Simulation summary

hexagonal cadmium telluride [P6_3mc, #186] by r2SCAN0 → calculated band gap 2.6 eV; vs experiment: CdTe (P63mc): band gap = 1.47 eV (film, UV-Vis absorption)
NiSi2Zr [Pmn2_1, #31] by PBE → longest distance from Ni to its first shell of neighbours 2.643 Å
HfSe8Sn3 [Cmmm, #65] by MACE-MPA-0 (machine-learned potential) → bulk modulus 40 GPa
AlAs [Pa-3] by r2SCAN+D3(BJ) → Poisson's ratio (Hill average) 0.227, Vickers hardness (empirical estimate) 7.732 GPa, longitudinal speed of sound in a polycrystal 5.967 km/s, transverse speed of sound in a polycrystal 3.548 km/s, elastic Debye temperature 425.3 K; vs experiment: AlAs (F-43m): Knoop hardness = 5 GPa, longitudinal speed of sound = 5.7 km/s (approximate, derived from GaAs/AlAs superlattice line frequencies with elastic model, along growth axis, Raman folded acoustic phonons), Debye temperature = 416 K (single crystal); AlAs (zincblende, F-43m): Poisson's ratio = 0.3
Mo3W [Immm, #71] by SevenNet-l3i5 (machine-learned potential) → formation energy 0.0 eV per atom
V7FeO12F4 [Amm2] by r2SCAN → largest spin moment on one atom 4.130 μB
BiTaS2Se2 [P3m1], at 4.5 GPa by PBE+D3(BJ) → volume 20 Å³ per atom
CdAl2Te4 [Fd-3m] by PBE → elastic constant C44 30.19 GPa, Poisson's ratio (Hill average) 0.325, longitudinal speed of sound in a polycrystal 3.652 km/s, transverse speed of sound in a polycrystal 1.859 km/s, elastic Debye temperature 199.4 K
SnSiO4 [F-43m] by PBE (remark: doubtful) → hole mass (harmonic mean over directions) 2.542 m_e
C6Si5Sn [P3m1, #156], pressure: 3 GPa by PBEsol (remark: without LO-TO splitting) → highest zone-center phonon 949 cm⁻¹
1T-TiTe2 [P-3m1] by PBEsol → density 6.606 g/cm³, mean distance to the nearest neighbour 2.744 Å, lattice constant a 3.696 Å, lattice constant c 6.440 Å, mean distance from the Ti site to its 6 nearest neighbours 2.744 Å; vs experiment: density = 6.26 g/cm³ (CdI2 type, X-ray diffraction), a = 3.8 Å (CdI2 type)
CuInO2 [R3m], +1.5% uniaxial strain along [11-20], other dimensions held by PBE → density of states within about 0.2 eV of the Fermi level 0.366 states/eV per atom, mean Fermi velocity 1.674 10⁵ m/s, energy relative to the unstrained cell 0.929 meV/atom, uniaxial stress, positive in tension 1.605 GPa
O4TiW [Imm2, #44], +3.6% (001) biaxial strain, out-of-plane dimension fixed by r2SCAN+D3(BJ)-ATM → calculated band gap 0.0 eV
Ge4NiPd2Ru [Pm, #6] by PBEsol → volume 15 Å³ per atom
diplatinum silicide [Fm-3m, #225] by PBE (remark: without LO-TO splitting) → highest zone-center phonon 314 cm⁻¹
Tl2Te5 [I4/m] by r2SCAN+D4 (remark: without LO-TO splitting) → highest zone-center phonon 157 cm⁻¹
BIn3P4 [P-43m, #215] by PBEsol → volume 21 Å³ per atom
Pb4S4SnTe [R3m, #160], +4.5% uniaxial deformation along [010] by PET-OMat-S (machine-learned potential) → energy relative to the unstrained cell 7.870 meV/atom, uniaxial stress, positive in tension 2.038 GPa
Al2InN6Sc3 [P3m1, #156], pressure: 6 GPa by PBE → calculated band gap 0.6 eV
Ag2InSe4Y [I-4, #82] by revPBE (remark: doubtful) → hole mass (harmonic mean over directions) 2.040 m_e
MoSe2, sheet, +0.5% uniaxial strain in its plane, at right angles to a shortest lattice vector by GFN1-xTB (tight binding) → energy relative to the unstrained cell 0.188 meV/atom, uniaxial stress, positive in tension 0.364 N/m
PtTe2 [P-3m1], +2% biaxial strain in the (10-10) plane by LDA → density of states within about 0.2 eV of the Fermi level 0.425 states/eV per atom, energy relative to the unstrained cell 7.101 meV/atom, mean in-plane stress, positive in tension 2.343 GPa
O5Sn2Zn3 [Imm2, #44] by PBEsol → volume 15 Å³ per atom
AlO6ScTi2 [P4/mmm, #123] by r2SCAN → magnetic moment 0.2 μB per atom